First-principles data

When Rb₄GeP₄Se₁₂ (space group Pca2₁) is calculated with HSE06+D3, the theoretical energy gap is 2.22 eV. Experiment gives Rb4GeP4Se12 (orthorhombic) a band gap of 2.0 eV. We ran PET-MAD, harmonic, on a structure that the potential relaxed and DFT didn't on NaCl-type KBr and found that its TO(Γ) frequency is 115 cm^-1. Experiment gives KBr (Fm-3m) a zone-centre TO phonon of 114 cm⁻¹. We ran r2SCAN0 on uvarovite (Cr₂Ca₃Si₃O₁₂) and found that its B_0 is 171 GPa. In experiments on it, the bulk modulus is 162 GPa (uvarovite, adiabatic). We ran LAK on stannite-type ZnCu₂GeSe₄ and found that its a-axis lattice constant is 5.667 Å and its unit-cell edge length c is 11.433 Å. In the lab, it shows a = 5.61 Å (reported as stannite, Cu/Zn disorder likely, X-ray diffraction). When Cu3Au-type Pt₃Cr is calculated with MS2, the ΔE_f is -0.30 eV atom⁻¹. We ran HSEsol on C15 Fe₂Lu (space group Fd-3m) and found that its ΔE_f is 0.06 eV atom⁻¹. When In₂La₂BaSe₇ (space group Pbam) is calculated with rVV10, the mean atomic volume is 28.7 A^3/atom. We ran r2SCANh on Fe2Ge3 (space group P-4c2) and found that its theoretical energy gap is 0.31 eV. When orthorhombic FeLuO₃ is calculated with PBE+D3, the a-axis lattice constant is 5.583 Å, the length of lattice vector b is 7.561 Å and the unit-cell edge length c is 5.180 Å. As measured, it has a = 5.215, b = 5.554, c = 7.564 Å (orthorhombic perovskite, Pbnm setting, powder XRD, on the paper's own axes). When rock-salt CrN (space group Fm-3m) is calculated with BEEF-vdW (remark: the same as without the splitting, since it is a metal in BEEF-vdW), the highest Γ-point phonon frequency including LO-TO splitting is 519 cm^-1. We ran optB86b-vdW on alpha-Zn₂BaAs₂ and found that its a-axis lattice constant is 9.964 Å, its length of lattice vector b is 4.247 Å and its unit-cell edge length c is 10.876 Å. In the lab, it shows a = 10.01, b = 4.246, c = 10.91 Å (diffraction, on the paper's own axes). We ran rVV10 on IrS2 (space group Pnma) and found that its ΔE_f is -0.44 eV atom⁻¹. Measurements on it find a formation enthalpy of -133 kJ/mol, or -0.45949 eV/atom (298 K). When W₃Eu₂O₁₂ (space group C2/c) is calculated with PBEsol, the Eu spin magnetic moment m_s is 5.97 Bohr magnetons. We ran DD-r2SCANH with spin-orbit coupling on SnGaKSe₄ (space group I222) (on the r2SCAN+rVV10 structure) and found that its theoretical energy gap is 3.14 eV. As measured, SnGaKSe4 (γ, cubic, Pa-3) has a band gap of 2.1 eV. We ran r²SCAN on Heusler GaVMn₂ and found that its mean atomic volume is 13.9 A^3/atom. Measurements on it find a volume of 14.15 Å³/atom (diffraction). We ran vdW-DF2 on cubic FeS₂ and found that its aggregate shear modulus is 100 GPa, its isotropic Young's modulus is 232 GPa, its isotropic Poisson's ratio is 0.158, its C11 is 285 GPa, its C12 is 27.0 GPa and its C13 is 27.0 GPa. Experimentally, it has a shear modulus of 125.7 GPa (pyrite, single crystal, 298 K), a Young's modulus of 286.8 GPa (pyrite, 298 K, average value), a Poisson's ratio of 0.15 (pyrite), a C11 of 379.4 GPa (pyrite, single crystal, 298 K) and a C12 of 32 GPa (single crystal, x-ray thermal diffuse scattering).